First-principles data

Crystal & Symmetry & Case & Theory & Remark & Result & measured \\
\hline
titanium nitride & - & - & DFT (r2SCAN) & - & cell volume per atom 9.5 Å³/atom & volume = 9.49 Å³/atom (diffraction) \\
ordered YCd$_{0.5}$Hg$_{0.5}$ & P4/mmm, no. 123 & - & DFT-LDA & - & cell volume per atom 23.9 Å³/atom & - \\
B3 beryllium telluride & - & under an applied pressure of 4 GPa & GW (G₀W₀@LDA) & - & computed band gap 2.60 eV & BeTe (zinc blende, F-43m) at ambient pressure: band gap = 2.8 eV (300 K, indirect, optical reflection) \\
α-NiS & P63/mmc & - & DFT (r2SCAN) & - & heat of formation -0.37 eV per atom & formation enthalpy = -92.8 kJ/mol (NiAs type, 298 K) \\
rock-salt sodium hydride & - & - & DFT (PBEsol) & - & arithmetic mean of the Voigt and Reuss shear moduli 20.40 GPa; Hill-averaged Young's modulus 47.72 GPa; elastic modulus C$_{11}$ 47.67 GPa; elastic modulus C$_{12}$ 12.30 GPa; elastic modulus C$_{44}$ 22.43 GPa; highest zone-center phonon frequency of the computed cell 839.9 cm-1 & - \\
strontium iodide & Fm-3m, no. 225 & - & DFT (PBEsol) & - & cell volume per atom 41.2 Å³/atom & SrI2 (Pbca): volume = 41.45 Å³/atom (diffraction) \\
CuAu-ordered InGaSb2 & P-4m2 & - & DFT (PBEsol) & - & elastic modulus C$_{44}$ 31.06 GPa; Hill-averaged Poisson ratio 0.280; Vickers hardness (empirical model) 3.639 GPa; polycrystalline longitudinal sound velocity 3.739 km/s; S-wave velocity of the polycrystalline material 2.069 km/s; Debye temperature Θ$_D$ from the average sound velocity 217.1 K & - \\
zinc-blende silicon carbide & - & +5.4% shear deformation between [001] and [110] & DFT (PBEsol) & without LO-TO splitting & highest phonon wavenumber at q = 0 (without LO–TO splitting) 815 cm-1 & unstrained SiC (3C (zinc blende), F-43m): highest zone-centre phonon = 797.5 cm⁻¹ (292 K, FTIR reflectance) \\